Calculated properties

With HSEsol, we obtain for ZrO2 (P42/nmc) a calculated Eg^dir of 5.753 eV. In experiments on ZrO2 (tetragonal, P42/nmc), the smallest direct gap is 5.87 eV (film, nanostructure, 5 nm layers in Al2O3 nanolaminate, Al2O3 absorption subtracted, optical transmission and reflection).
With r2SCAN meta-GGA, we obtain for K2SiAsP (Ima2) a calculated Eg^dir of 1.851 eV.
Calculations on K4AuCuAsP (Cm) (at 2 GPa) with HSE12 yield a calculated Eg^dir of 2.036 eV.
Calculations on CS2 (Cmce) (pressure: 2 GPa) with OFR2 yield a calculated Eg^dir of 2.792 eV.
Calculations on AsS (C2/c) (pressure: 4.5 GPa) with r2SCAN0 yield a calculated Eg^dir of 2.589 eV.
With v2-sregTM, we obtain for ZnAs2Te (R3m) a calculated Eg^dir of 0.719 eV.
With PBEsol0, we obtain for C5H5Br5 (P2_1/c) (pressure: 8 GPa) a calculated Eg^dir of 5.227 eV.
Calculations on orthorhombic PbF2 with HSE06 hybrid DFT yield a calculated Eg^dir of 5.869 eV. When PbF2 (CaF2 type, Fm-3m) is measured, the band gap is 5.0 eV (approximate).
With r2SCAN meta-GGA, we obtain for tetragonal WO3 (P4/ncc) (+0.75% uniaxial strain along [001]) a calculated Eg^dir of 1.499 eV. In experiments on unstrained WO3 (P21/c), the smallest direct gap is 3.5 eV (direct optical gap, photoelectrochemical).
Calculations on Rb2PdS2 (Cmc21) with vdW-DF3-opt1 yield a calculated Eg^dir of 1.504 eV.
Calculations on LiVOsSn (F-43m) with r2SCANh yield a calculated Eg^dir of 1.504 eV.
With DD-r2SCANH, we obtain for CSe2 (Pbcn) a calculated Eg^dir of 4.266 eV.
With DD-RSH-CAM, we obtain for Sr2Al2O5 (Immm) a calculated Eg^dir of 6.219 eV.
Calculations on Ge2Sb4SeTe7 (Pm) with B3LYP (remark: doubtful) yield a calculated Eg^dir of 0.833 eV.
Calculations on cubic pyrochlore Ca2Ta2O7 (uniaxial strain ∥ [111]: +1.6%) with v2-sregTM yield a calculated Eg^dir of 2.567 eV.
Calculations on Pb2H3Cl (P-3m1) with r2SCAN meta-GGA yield a calculated Eg^dir of 2.179 eV.
With HSE06+D3(BJ), we obtain for Sn3Pt2Se10 (P-3m1) (biaxial ε∥ = -2%, (0001) plane) a calculated Eg^dir of 1.495 eV.
Calculations on W2MoSe6 (P-6m2) (biaxial ε∥ = -0.75%, (0001) plane) with GW (G₀W₀@HSE06) yield a calculated Eg^dir of 2.164 eV.
Calculations on Cs2KSnOF5 (I4mm) with DFT-LDA yield a calculated Eg^dir of 2.809 eV.
With HSE06+D3(BJ), we obtain for SeS2 (R-3m) a calculated Eg^dir of 1.504 eV.
With HISS, we obtain for higher manganese silicide Mn4Si7 (uniaxial strain ∥ [001]: -1.6%) a calculated Eg^dir of 1.612 eV. In the lab, Mn4Si7 (P-4c2) shows a smallest direct gap of 0.9 eV (film, optical absorption).
Calculations on B-Ta2O5 (C2/c) (+1% biaxial strain in the (100) plane) with HSE06 hybrid DFT yield a calculated Eg^dir of 4.825 eV, a strain energy per atom of 1.877 meV atom⁻¹ and an average in-plane normal stress (+ tensile, − compressive) of 2.818 GPa. Measurements on unstrained Ta2O5 (Amm2) find a band gap of 4.0 eV (powder, diffuse reflectance).
Calculations on Zn3SnHg2S6 (P1) with TASK yield a calculated Eg^dir of 1.960 eV.
Calculations on C12H6Se6 (C2/c) with r2SCAN+D4 yield a calculated Eg^dir of 1.135 eV.
Calculations on Cd3Be2STe4 (Cm) (+4.5% shear strain between [010] and [100]) with SCAN+rVV10 yield a calculated Eg^dir of 1.419 eV.
With DFT (PBEsol), we obtain for BaSrRhH5 (Imm2) (+2.4% [100] uniaxial strain, lateral dimensions fixed) a calculated Eg^dir of 0.739 eV.
Calculations on C10H2F4O2Te (P-1) with GAM yield a calculated Eg^dir of 2.495 eV.
Calculations on beta-TeO3 (+4.5% shear deformation between [1-100] and [11-20]) with TPSSh yield a calculated Eg^dir of 2.455 eV.
Calculations on SrW2S6 (C2/m) with HSE06 hybrid DFT yield a calculated Eg^dir of 1.496 eV and a median of the energy distribution of optical transitions of 3.946 eV.
Calculations on AlGaO3 (C2/c) with r2SCANh yield a calculated Eg^dir of 4.864 eV. When AlGaO3 (alloy, R-3c) is measured, the band gap is 6.45 eV (film, XPS energy-loss onset).
With DFT (PBEsol), we obtain for LiAgAlGaS4 (I-4) a calculated Eg^dir of 2.363 eV.
Calculations on Cu2HgSiSeS2Te (Cm) with HSE06 hybrid DFT yield a calculated Eg^dir of 1.277 eV and a directionally averaged hole effective mass (harmonic mean) of 0.718 m₀.